First-principles data

We ran MACE-MPA-0 (machine-learned potential) on Ca3ZrCAs2 [P-6m2] and found that its volume is 25.5 Å^3/atom.
When PtOS [Cmmm] is calculated with DFT (r2SCAN), the density of states within about 0.2 eV of the Fermi energy is 0.514 states/eV per atom.
We ran r2SCAN+SOC on copper oxide (CuO) [P4/nmm] and found that its density of states within about 0.4 eV of the Fermi energy is 0.460 states/eV per atom.
When LaTiPt2 [Fm-3m] is calculated with DFT-PBEsol (remark: not the ground state), the wavenumber of the lowest-lying optical phonon at the Brillouin zone centre (negative if imaginary) is 35.79 cm-1.
We ran B3LYP on Be3ZnS2Te2 [R3m] and found that its calculated Eg is 2.97 eV.
We ran hybrid DFT (HSE06) on cerium lead aluminum oxide (CePbAl2O6) [R32] (under biaxial strain of -1.2% in the (0001) plane) and found that its calculated lowest direct band-gap energy E_dir is 1.247 eV.
When TiGe2S2O4 [P1] is calculated with DFT (r2SCAN), the heat of formation is -1.67 eV atom⁻¹.
We ran DFT-PBE on alpha-LiAlO2 [R-3m] (under biaxial strain of -1.2% in the (0001) plane) and found that its strain-induced change in total energy is 3.622 meV atom⁻¹ and its average in-plane stress (tensile positive) is -5.989 GPa.
When strontium calcium niobium oxide (SrCaNb2O6) [Imm2] is calculated with DFT (r2SCAN), the density of states within about 0.2 eV of the Fermi energy is 0.291 states/eV per atom.
We ran DFT-PBEsol on Fe3Co4Pt intermetallic [Cmmm] (uniaxial strain ε = +2.4% along [001]) and found that its net spin moment is 1.90 Bohr magnetons per atom.
When LiZnPO4 [Pnma] is calculated with DFT-PBEsol, the ρ is 3.937 g cm⁻³, the average distance from each atom to its closest neighbor is 1.696 Å, the cell parameter a is 10.14 Å, the lattice parameter b is 5.920 Å, the lattice parameter c is 4.702 Å and the average nearest-neighbor distance at the 6-coordinate Zn site is 2.115 Å.
We ran PBE+D3(BJ) on tetragonal SnO (under biaxial strain of -2.4% in the (001) plane) and found that its density of states within about 0.2 eV of the Fermi energy is 0.068 states/eV per atom and its average in-plane stress (tensile positive) is -4.352 GPa.
When rock-salt GeS [Fm-3m] (at 15 GPa) is calculated with DFT-PBEsol (remark: doubtful; without LO-TO splitting), the highest phonon wavenumber at q = 0 (without LO–TO splitting) is 123 cm-1.
We ran DFT-PBEsol on HfZrSi2O8 [I-4m2] and found that its heat of formation is -3.24 eV atom⁻¹.
Experimentally, unstrained LiNbO3 (R3c) has a band gap of 3.76 eV (powder, diffuse reflectance). When lithium niobium oxide (LiNbO3) [P4mm] ([001]–[110] shear strain: +2.25%) is calculated with revPBE (remark: doubtful: it relaxed to a cell whose proportions differ from the given one's by over 8%), the calculated Eg is 2.15 eV.
We ran SevenNet-0 (machine-learned potential) on Sc4O3Te3 [P2/m] (remark: doubtful: it relaxed to a cell whose proportions differ from the given one's by over 8%) and found that its heat of formation is -2.00 eV atom⁻¹.
When EuTiCo11 [Imm2] is calculated with PBE+U, the cell parameter a is 4.690 Å, the lattice parameter b is 8.421 Å and the lattice parameter c is 8.365 Å.
We ran MACE-MPA-0 (machine-learned potential) on Mn6IrNi intermetallic [P4/mmm] and found that its heat of formation is -0.11 eV atom⁻¹.
Experiment gives unstrained GaAs (F-43m) a volume of 22.59 Å³/atom (diffraction). When gallium arsenide (GaAs) (under biaxial strain of -1% in the (001) plane) is calculated with DFT (r2SCAN), the volume is 22.5 Å^3/atom.
When GeBi2S2Te2 [R-3m] is calculated with rev-vdW-DF2, the volume is 27.1 Å^3/atom.
We ran AM05 on Y4Pd4AlBi [P4/m] (+3% uniaxial strain along [100], other dimensions held) and found that its density of states within about 0.2 eV of the Fermi energy is 0.596 states/eV per atom.
When tin germanide (SnGe7) [Pmm2] is calculated with AM05, the heat of formation is 0.02 eV atom⁻¹.
When thorium ruthenium germanide (ThRu2Ge2) [I4/mmm] is calculated with DFT (r2SCAN), the heat of formation is -0.75 eV atom⁻¹.
In experiments on InAs (F-43m), the shear modulus is 28 GPa and the Young's modulus is 74 GPa. When indium arsenide (InAs) is calculated with DFT-PBE, the Voigt–Reuss–Hill shear modulus is 25.18 GPa, the Young's modulus E in the Hill approximation is 64.38 GPa and the relative energy vs. the wurtzite polymorph is -8.96 meV atom⁻¹.
Experiment gives Na2O (Fm-3m) a volume of 14.25 Å³/atom (diffraction). We ran optB88-vdW on antifluorite Na2O and found that its volume is 14.0 Å^3/atom.
When a sheet of Bi4SeTe5 (+1.2% uniaxial strain in its plane, at right angles to a shortest lattice vector) is calculated with PET-OMAD-S+D3(BJ) (machine-learned potential), the strain-induced change in total energy is 0.622 meV atom⁻¹ and the 2D uniaxial stress σ (positive in tension) is 0.531 N/m.
When cadmium zinc telluride (CdZnTe2) [R3m] (at 2 GPa) is calculated with DFT-PBE (remark: without LO-TO splitting), the highest phonon wavenumber at q = 0 (without LO–TO splitting) is 178 cm-1.
When Hg2ZnSe3 [C2] is calculated with GW (G₀W₀@PBE), the calculated lowest direct band-gap energy E_dir is 1.390 eV.
When CoNiGeSi [Pmc2_1] (uniaxial strain ε = +1.5% along [100]) is calculated with DFT-PBEsol, the density of states within about 0.2 eV of the Fermi energy is 0.348 states/eV per atom, the strain-induced change in total energy is 0.795 meV atom⁻¹ and the uniaxial normal stress (compression negative) is 0.922 GPa.
When GeSi4C5 [I-4m2] ((001) plane strained biaxially by +2.4%, remaining dimensions unchanged) is calculated with GFN1-xTB (tight binding), the conduction-band effective mass is 0.43 mₑ.
We ran hybrid DFT (HSE06) on Mn2SSe [P4mm] (under biaxial strain of +1.5% in the (001) plane) and found that its largest on-site spin moment is 4.079 Bohr magnetons.
We ran DFT-PBE on pyrite-type PtP2 [Pa-3] and found that its B0 is 177 GPa.